First-principles data

* rhombohedral Al2 Ba1 Hf1 O6 in R32: MACE-MPA-0 (machine-learned potential) (remark: without LO-TO splitting) maximum zone-center phonon frequency (no LO-TO splitting) 739 cm⁻¹
* Ge3Si3N8 in Pm, -0.8% biaxial strain in the (001) plane: GGA-PBE theoretical electronic band gap 3.2 eV
* AgIn in Pm, +1.6% biaxial strain in the (001) plane, other dimensions held: GGA-PBEsol (remark: doubtful: this method may have relaxed the cell to another structure than the given one) electronic density of states near the Fermi level (within about 0.2 eV) 0.313 states/eV per atom
* cubic lutetium monosulfide in F-43m: PBE+D3 volume 26 Å³ per atom [observed: LuS (Fm-3m): volume = 19.21 Å³/atom (diffraction)]
* tetragonal niobium pentoxide in I4/mmm: LDA (remark: doubtful: it includes the strain energy of another functional's geometry) ΔE_f -2.8 eV/atom [observed: Nb2O5 (phase not stated): formation enthalpy = -462.96 kcal/mol (298 K)]
* orthorhombic Fe1 O4 Te1 in Cmmm: HSE (remark: not the ground state) maximum local spin moment 3.984 μ_B
* tetragonal B2 Mo5 Si1 in I4/mcm, pressurized to 5 GPa: GGA-PBEsol lattice constant a 5.967 Å, lattice parameter c 10.95 Å, density 9.021 g/cm³, average nearest-neighbor distance 2.279 Å, shortest B–neighbor distance in the first coordination shell 2.054 Å, d_max from B to its first coordination shell 2.371 Å [observed: B2 Mo5 Si1 (D81, I4/mcm) at ambient pressure: a = 6.013, c = 11.03 Å; B2 Mo5 Si1 (T2, I4/mcm) at ambient pressure: density = 8.81 g/cm³]
* rhombohedral Eu1 Pb1 Te2 in R-3m: r²SCAN total magnetic moment per atom 1.8 μ_B/atom
* ScInN2 in P-1: WC relative energy E_rel (reference: C2/m ordering) 1.192 meV per atom
* monoclinic Mo1 Si6 Ti1 V1 in P2: PET-MAD-S 1.6 (machine-learned potential) G_H 148.8 GPa, E_Hill 345.5 GPa, Voigt-Reuss-Hill Poisson ratio ν_VRH 0.161, polycrystalline longitudinal sound velocity 8.483 km s⁻¹, polycrystalline shear wave velocity 5.392 km s⁻¹, Debye temperature from elastic constants 748.8 K
* tetragonal lead zirconate in P4mm: r²SCAN ΔE_f -2.8 eV/atom
* cubic Al1 La1 O6 Pb1 Zr1 in F-43m: MACE-MPA-0 (machine-learned potential) ΔE_f -2.9 eV/atom
* tetragonal lithium metaarsenite in P4mm, lattice parameters set to LiSbO2 values: GW (G₀W₀@PBE) theoretical electronic band gap 1.9 eV
* cubic La1 Pd3 Se4 in Pm-3n, under biaxial strain of +1.5% in the (110) plane, other dimensions fixed: optB88-vdW theoretical electronic band gap 0.0 eV
* monoclinic ordered Hg0.25Zn0.75Se in Cm: HSE06@PBE theoretical lowest direct band-gap energy E_dir 1.478 eV
* orthorhombic zirconium germanate in Cmmm: GGA-PBEsol (remark: doubtful: it includes the strain energy of another functional's geometry) ΔE_f -2.5 eV/atom
* monoclinic Ag3 Au3 Sn2 in Pm: PBE+D3 (remark: doubtful: it includes the strain energy of another functional's geometry) ΔE_f 0.1 eV/atom
* tetragonal In1 Na1 Te2 in I4/mcm: PET-MAD-S 1.6 (machine-learned potential) lowest optical phonon frequency at Γ (imaginary shown as negative) 48.14 cm⁻¹
* Sn1 Te4 Zr1, nanosheet: GGA-PBE lattice constant a 3.990 Å, length of lattice vector b 7.271 Å, average nearest-neighbor distance 2.927 Å, vertical distance between the top and bottom atoms 3.581 Å, shortest Te–neighbor distance in the first coordination shell 2.917 Å, d_max from Te to its first coordination shell 3.064 Å
* orthorhombic C1 Ge1 Mn2 Y1 in Cmcm, ferromagnetic (100) sheets with alternating magnetization: GGA-PBEsol theoretical electronic band gap 0.0 eV
* TiVO3 in R-3, +1% biaxial strain in the (11-20) plane: PET-OMat-S (machine-learned potential) volume 11 Å³ per atom
* Zn4SeTe3 in Pm: GGA-PBEsol (remark: without LO-TO splitting) maximum zone-center phonon frequency (no LO-TO splitting) 207 cm⁻¹
* monoclinic Hf1 O4 V1 in P21/c: MACE-MPA-0 (machine-learned potential) bulk modulus 217 GPa
* orthorhombic N5 Ti3 V2 in Immm: MACE-MPA-0 (machine-learned potential) ΔE_f -1.5 eV/atom
* orthorhombic ordered Ba0.5Sr0.5ZrO3 in Amm2: rigid-ion Morse (force field) (remark: doubtful) stiffness matrix element C44 75.59 GPa, Voigt-Reuss-Hill Poisson ratio ν_VRH 0.263, polycrystalline longitudinal sound velocity 7.429 km s⁻¹, polycrystalline shear wave velocity 4.211 km s⁻¹, Debye temperature from elastic constants 570.7 K
* tetragonal Ba2 Nb1 O6 Sc1 in P4/mmm, +1% uniaxial strain parallel to [110]: r²SCAN strain energy E_s 0.998 meV per atom, uniaxial normal stress (compression negative) 2.535 GPa
* Br4 Co1 Cr3 S4, nanosheet, uniaxially strained by -1.2% along a shortest lattice vector: PBE+U total magnetic moment per atom 0.9 μ_B/atom
* tetragonal Cu1 Ir1 Ni2 in P4/mmm: optB88-vdW electronic density of states near the Fermi level (within about 0.4 eV) 1.471 states/eV per atom, spin polarization around the Fermi energy -24.51 %, maximum local spin moment 0.500 μ_B
* hexagonal diamond Si in P63/mmc, +3% biaxial strain in the (0001) plane: HSE theoretical electronic band gap 1.0 eV [observed: unstrained Si (4-layer polytype, P63/mmc): band gap = 1.2 eV (optical transmission)]
* tetragonal ordered Sn0.25Si0.75 in P-4m2: GGA-PBE stiffness matrix element C33 117.8 GPa, stiffness matrix element C44 55.96 GPa
* hexagonal ordered In0.5Ga0.5S in P-6m2: PET-OMAD-S+D3(BJ) (machine-learned potential) (remark: without LO-TO splitting) maximum zone-center phonon frequency (no LO-TO splitting) 337 cm⁻¹
* trigonal N2 Sc1 Y1 in P3m1: GGA-PBE lowest optical phonon frequency at Γ (imaginary shown as negative) 220.1 cm⁻¹, average high-frequency dielectric constant 7.035